{"compound": "CeYCo4Si4", "space_group": "#12", "system": "(001)-plane biaxial strain: -2%", "method": "DFT (LDA)", "a [Å]": 10.15, "b [Å]": 3.761, "lattice constant c [Å]": 7.773, "crystallographic density Dx [g/cm^3]": 6.940, "average distance from each atom to its closest neighbor [Å]": 2.360, "shortest Si–neighbor distance in the first coordination shell [Å]": 2.211}
{"compound": "InZnSiN3", "space_group": "#9", "system": "(001)-plane biaxial strain: +1.2%", "method": "DFT (r2SCAN)", "a [Å]": 9.866, "b [Å]": 5.708, "lattice constant c [Å]": 5.130, "crystallographic density Dx [g/cm^3]": 5.755, "average distance from each atom to its closest neighbor [Å]": 1.857, "shortest In–neighbor distance in the first coordination shell [Å]": 2.131}
{"compound": "PdAu", "space_group": "#166", "system": "(0001)-plane biaxial strain: +0.5%", "method": "DFT (PBEsol)", "a [Å]": 2.847, "lattice constant c [Å]": 13.69, "crystallographic density Dx [g/cm^3]": 15.73, "average distance from each atom to its closest neighbor [Å]": 2.812, "shortest Au–neighbor distance in the first coordination shell [Å]": 2.812, "distance from Au to its farthest first-shell neighbor [Å]": 2.847}
{"compound": "SnGe5N8", "space_group": "#166", "system": "under 4 GPa", "method": "DFT (LDA)", "a [Å]": 5.836, "lattice constant c [Å]": 14.41, "crystallographic density Dx [g/cm^3]": 6.959, "average distance from each atom to its closest neighbor [Å]": 1.921, "shortest Sn–neighbor distance in the first coordination shell [Å]": 2.080, "distance from Sn to its farthest first-shell neighbor [Å]": 2.080}
{"compound": "ScGaAlN3", "space_group": "#44", "system": "(001)-plane biaxial strain: -1%", "method": "DFT (PBE)", "a [Å]": 2.996, "b [Å]": 4.343, "lattice constant c [Å]": 9.080, "crystallographic density Dx [g/cm^3]": 5.162, "average distance from each atom to its closest neighbor [Å]": 2.075, "shortest Ga–neighbor distance in the first coordination shell [Å]": 2.062}
{"compound": "Co3Ni4Cu3", "space_group": "#156", "method": "DFT (r2SCAN)", "a [Å]": 2.475, "lattice constant c [Å]": 20.42, "crystallographic density Dx [g/cm^3]": 9.230, "average distance from each atom to its closest neighbor [Å]": 2.456, "shortest Ni–neighbor distance in the first coordination shell [Å]": 2.449, "distance from Ni to its farthest first-shell neighbor [Å]": 2.531}
{"compound": "HfMn6Sn6", "space_group": "#191", "system": "uniaxial strain ε = +1.5% along [0001]", "method": "DFT (PBEsol)", "a [Å]": 5.302, "lattice constant c [Å]": 8.946, "crystallographic density Dx [g/cm^3]": 9.305, "average distance from each atom to its closest neighbor [Å]": 2.704, "shortest Mn–neighbor distance in the first coordination shell [Å]": 2.651, "distance from Mn to its farthest first-shell neighbor [Å]": 2.745, "measured": "unstrained HfMn6Sn6 (P6/mmm): a = 5.449, c = 8.977 Å (300 K, neutron powder diffraction)"}
{"compound": "GaInAl2N4", "space_group": "#123", "system": "under 8 GPa", "method": "DFT (PBEsol)", "a [Å]": 3.007, "lattice constant c [Å]": 8.435, "crystallographic density Dx [g/cm^3]": 6.414, "average distance from each atom to its closest neighbor [Å]": 2.022, "shortest N–neighbor distance in the first coordination shell [Å]": 1.987, "distance from N to its farthest first-shell neighbor [Å]": 2.230}
{"compound": "BiSb3Se3Te3", "space_group": "#160", "system": "uniaxial strain ε = -0.8% along [100]", "method": "PBE+D3(BJ)", "a [Å]": 4.155, "lattice constant c [Å]": 58.29, "crystallographic density Dx [g/cm^3]": 6.788, "average distance from each atom to its closest neighbor [Å]": 2.941, "shortest Se–neighbor distance in the first coordination shell [Å]": 2.810, "distance from Se to its farthest first-shell neighbor [Å]": 3.072}
{"compound": "WMo", "space_group": "#74", "system": "initial structure: Imma", "method": "DFT (PBEsol)", "a [Å]": 3.140, "b [Å]": 4.445, "lattice constant c [Å]": 8.892, "crystallographic density Dx [g/cm^3]": 14.98, "average distance from each atom to its closest neighbor [Å]": 2.720, "minimum pair distance r_min around W sites [Å]": 2.720}
{"compound": "Ca5Mn2Sb6", "space_group": "#55", "method": "DFT (PBE)", "a [Å]": 12.14, "b [Å]": 14.13, "lattice constant c [Å]": 4.458}
{"compound": "MgGeN2", "space_group": "P3m1", "method": "DFT (PBEsol)", "a [Å]": 3.213, "lattice constant c [Å]": 5.383, "crystallographic density Dx [g/cm^3]": 4.311, "average distance from each atom to its closest neighbor [Å]": 1.884, "distance from N to its farthest first-shell neighbor [Å]": 2.151, "measured": "MgGeN2 (Pna21): density = 4.41 g/cm³ (X-ray density, X-ray powder diffraction)"}
{"compound": "NbZr2TiO8", "space_group": "#115", "method": "DFT (PBE)", "a [Å]": 3.557, "lattice constant c [Å]": 10.44, "crystallographic density Dx [g/cm^3]": 5.674, "average distance from each atom to its closest neighbor [Å]": 2.023}
{"compound": "SnO", "system": "nanosheet", "method": "DFT (PBEsol)", "a [Å]": 3.345, "average distance from each atom to its closest neighbor [Å]": 2.129, "vertical height h between the lowest and highest atoms [Å]": 2.676}
{"compound": "ZrSi2N4", "space_group": "#160", "method": "DFT (PBEsol)", "a [Å]": 5.725, "crystallographic density Dx [g/cm^3]": 4.655, "average distance from each atom to its closest neighbor [Å]": 1.858, "distance from N to its farthest first-shell neighbor [Å]": 2.147}
{"compound": "LiLaSb2", "space_group": "P4/nmm", "system": "-2.25% biaxial strain in the (001) plane", "method": "DFT (PBEsol)", "a [Å]": 4.244, "lattice constant c [Å]": 11.19, "crystallographic density Dx [g/cm^3]": 6.417, "average distance from each atom to its closest neighbor [Å]": 2.945, "shortest La–neighbor distance in the first coordination shell [Å]": 3.226, "distance from La to its farthest first-shell neighbor [Å]": 3.654}
{"compound": "beta-NaFeO2-type ZnGeN2", "method": "DFT (PBEsol)", "a [Å]": 5.459, "b [Å]": 6.420, "lattice constant c [Å]": 5.197, "crystallographic density Dx [g/cm^3]": 6.054, "average distance from each atom to its closest neighbor [Å]": 1.906, "shortest Ge–neighbor distance in the first coordination shell [Å]": 1.867, "measured": "a = 5.454, b = 6.441, c = 5.194 Å (diffraction, on the paper's own axes)"}
{"compound": "AlGe2TaO6", "space_group": "#123", "system": "under 20 GPa", "method": "DFT (PBEsol)", "a [Å]": 3.761, "lattice constant c [Å]": 7.424, "crystallographic density Dx [g/cm^3]": 7.101, "average distance from each atom to its closest neighbor [Å]": 1.956, "shortest O–neighbor distance in the first coordination shell [Å]": 1.777, "distance from O to its farthest first-shell neighbor [Å]": 1.935}
{"compound": "Rb2Ge2Br3I3", "space_group": "#47", "system": "under 1.5 GPa", "method": "DFT (PBE)", "a [Å]": 5.408, "b [Å]": 5.709, "lattice constant c [Å]": 11.74, "crystallographic density Dx [g/cm^3]": 4.292, "average distance from each atom to its closest neighbor [Å]": 3.015, "average of the 12 shortest interatomic distances from the Rb site [Å]": 4.007}
{"compound": "LaRhAs", "space_group": "#109", "system": "uniaxial strain ε = +3% along [110]", "method": "DFT (r2SCAN)", "a [Å]": 4.250, "lattice constant c [Å]": 14.79, "crystallographic density Dx [g/cm^3]": 7.877, "average distance from each atom to its closest neighbor [Å]": 2.697, "shortest La–neighbor distance in the first coordination shell [Å]": 3.177, "distance from La to its farthest first-shell neighbor [Å]": 3.319, "measured": "unstrained LaRhAs (I41md): a = 4.187, c = 14.95 Å (diffraction)"}
{"compound": "BaCu2SnSe4", "space_group": "#40", "method": "DFT (PBE)", "a [Å]": 11.23, "b [Å]": 11.45, "lattice constant c [Å]": 6.853, "crystallographic density Dx [g/cm^3]": 5.268, "average distance from each atom to its closest neighbor [Å]": 2.595, "shortest Sn–neighbor distance in the first coordination shell [Å]": 2.594, "measured": "a = 11.121, b = 11.237, c = 6.753 Å (298 K, diffraction, on the paper's own axes), density = 5.501 g/cm³ (orthorhombic, calculated from X-ray cell)"}
{"compound": "In2GaSb3", "space_group": "#156", "system": "(0001)-plane biaxial strain: +3%", "method": "DFT (PBEsol)", "a [Å]": 4.652, "lattice constant c [Å]": 10.89, "crystallographic density Dx [g/cm^3]": 5.408, "average distance from each atom to its closest neighbor [Å]": 2.764, "shortest Sb–neighbor distance in the first coordination shell [Å]": 2.659, "distance from Sb to its farthest first-shell neighbor [Å]": 2.839}
{"compound": "Cs2SnCoO3", "space_group": "#62", "method": "PBE+U", "a [Å]": 12.83, "b [Å]": 6.367, "lattice constant c [Å]": 9.112}
{"compound": "AgFeO2", "space_group": "#63", "method": "DFT (PBE)", "a [Å]": 3.019, "b [Å]": 5.383, "lattice constant c [Å]": 12.47, "crystallographic density Dx [g/cm^3]": 6.414, "average distance from each atom to its closest neighbor [Å]": 2.042, "shortest O–neighbor distance in the first coordination shell [Å]": 2.022, "measured": "AgFeO2 (delafossite, R-3m): density = 6.39 g/cm³ (single crystal, Berman balance in toluene)"}